DFT results

Crystal; Symmetry; System; Theory; Remark; Result; lab value
Mn3WO6; R-3; -1.5% uniaxial strain along [11-20], other dimensions held; PBEsol+DMFT; not the ground state; "max. long-lived d moment (PM state) 4.819 μB; largest instantaneous d-shell magnetic moment 4.837 μB"; -
hexagonal NaAlAsH; P63mc, hexagonal; -; EV93; -; direction-averaged hole mass mh (harmonic mean) 0.364 m0; -
tetragonal Y3ZrRh4; P4/mmm, tetragonal; -; PET-OMAD-S (machine-learned potential); -; incompressibility 121 GPa; -
tetragonal PrNiSi; P4/nmm, tetragonal; -; hybrid DFT (HSE06); -; "electronic density of states near the Fermi level (within about 0.2 eV) 0.585 states/eV per atom; DOS spin polarization near EF 22.29 %; max. atomic spin moment ms 2.045 μB"; -
cubic perovskite caesium lead chloride; -; (001)-plane biaxial strain: +1%; DFT (r2SCAN); -; "density 4.005 g/cc; mean nearest-neighbour (NN) spacing 3.079 Å; minimum distance from Cl to its nearest neighbors 2.826 Å; longest Cl–X distance (X = first-shell neighbor) 2.862 Å; relative change in the (001) interplanar spacing -0.283 %"; unstrained CsPbCl3 (cubic perovskite, Pm-3m): density = 4.168 g/cm³ (323 K, X-ray)
Rb2CrCl2Br2; I4/mmm; spins alternating (001) planes; DFT (PBEsol); -; "lattice constant a 4.971 Å; c lattice constant 16.57 Å; density 3.679 g/cc; mean nearest-neighbour (NN) spacing 2.760 Å"; -
monoclinic Al4Se3S2; C2/m, monoclinic; -; DFT (r2SCAN); -; formation enthalpy -0.81 eV per atom; -
trigonal VTa2TiN4; P3m1, trigonal; -; WC; -; electronic density of states near the Fermi level (within about 0.2 eV) 0.419 states/eV per atom; -
orthorhombic MnSn6; Cmcm, orthorhombic; -; vdW-DF-cx; -; "electronic density of states near the Fermi level (within about 0.4 eV) 0.617 states/eV per atom; DOS spin polarization near EF -14.42 %; max. atomic spin moment ms 3.607 μB"; -
orthorhombic Cs4Ag2PAs; Amm2, orthorhombic; -; MGGAC; -; calculated bandgap energy 1.46 eV; -
monoclinic MnC2N2S2; C2/m, monoclinic; ↑↑ spin arrangement; B3PW91; -; magnetization M 0.71 Bohr magnetons per atom; -
orthorhombic Co5CuAl6; Cmmm, orthorhombic; -; PBEsol+DMFT; -; "max. long-lived d moment (PM state) 0.267 μB; largest instantaneous d-shell magnetic moment 1.327 μB; mass enhancement factor 1.468"; -
ZrGeO4; P4/nbm; -; rev-vdW-DF2; -; volume per atom 10.4 Å³/atom; ZrGeO4 (I41/a): volume = 10.41 Å³/atom (diffraction)
CdGa4P4Se; Cm; -; hybrid DFT (HSE06); -; "calculated lowest direct bandgap 2.134 eV; direction-averaged hole mass mh (harmonic mean) 0.255 m0"; -
Zr2CrAg; P4/mmm; -; PBEsol+DMFT; -; "max. long-lived d moment (PM state) 0.548 μB; largest instantaneous d-shell magnetic moment 2.005 μB; mass enhancement factor 1.243"; -
hexagonal digallium trisulfide; P61, hexagonal; -; PET-OMat-S (machine-learned potential); -; volume per atom 22.9 Å³/atom; Ga2S3 (Cc): volume = 21.34 Å³/atom (294 K, diffraction)